First-principles data

- Al3B2N4Sb [R3m]: DFT (r2SCAN) E_f -0.71 eV atom⁻¹
- Ti2PtAg [P4/mmm]: DFT (PBEsol) lowest zone-centre optic mode frequency (negative when imaginary) 34.78 cm⁻¹, e-ph resistivity at 300 K (I ∥ ab) 23.21 micro-ohm cm, ρc (phonon-limited, 300 K) 20.41 micro-ohm cm, dimensionless electron–phonon coupling λel-ph 0.608, average distance an electron travels between collisions at 300 K 3.260 nm
- Zn₂ZrTiO₆ [R3, No. 146]: PBE0+SOC (remark: without LO-TO splitting) top zone-centre optical mode 774 cm⁻¹
- Nb₃Pd [Pm3̄n, No. 223]: DFT-LDA volume 16.6 Å³/atom
- CsOsF₆ (cesium hexafluoroosmate(V)) [R3̄m, No. 166], using the FrOsF₆ cell parameters: DFT (r2SCAN) magnetization M 0.38 μB/atom
- Ti₂Ni [I4/mcm, No. 140]: DFT (r2SCAN) volume 14.7 Å³/atom; vs experiment: Ti2Ni (Fd-3m): volume = 14.94 Å³/atom (diffraction)
- TiTaWRu [P4mm, No. 99]: optB88-vdW volume 16.0 Å³/atom
- Ir₅Ru₃ [P4/mmm, No. 123]: hybrid DFT (HSE06) volume 13.7 Å³/atom
- ordered Sn₀.₅Ge₀.₅S₂ [I4̄, No. 82]: DFT (PBEsol) elastic-constant Debye temperature TD 190.5 K
- TaCu₃ [P4/mmm, No. 123]: DFT-LDA N(E) within ~0.4 eV of EF 1.352 states/eV per atom
- Hf₃GeC [Cmcm, No. 63], using the Hf₃SiC cell parameters: DFT (r2SCAN) mean distance to the closest neighbouring atom 2.361 Å, average nearest-neighbor distance at the 8-coordinate Ge site 2.802 Å
- GaIn₃Sb₃As [Pmm2, No. 25]: optB88-vdW E_f -0.12 eV atom⁻¹
- 2H-tungsten diselenide [P6₃/mmc, No. 194], sheared by +1.5% between the [112̄0] and [0001] axes: DFT-LDA (remark: without LO-TO splitting) top zone-centre optical mode 310 cm⁻¹; vs experiment: unstrained WSe2 (P63/mmc): highest zone-centre phonon = 310 cm⁻¹ (resonant Raman scattering)
- NbVBr₆ [I4/mmm, No. 139]: BLYP E_f -0.88 eV atom⁻¹
- Pt2Cd [P-3m1]: hybrid DFT (HSE06) volume 16.3 Å³/atom
- AuScO₂ [R3̄m, No. 166]: hybrid DFT (HSE06) K0 148 GPa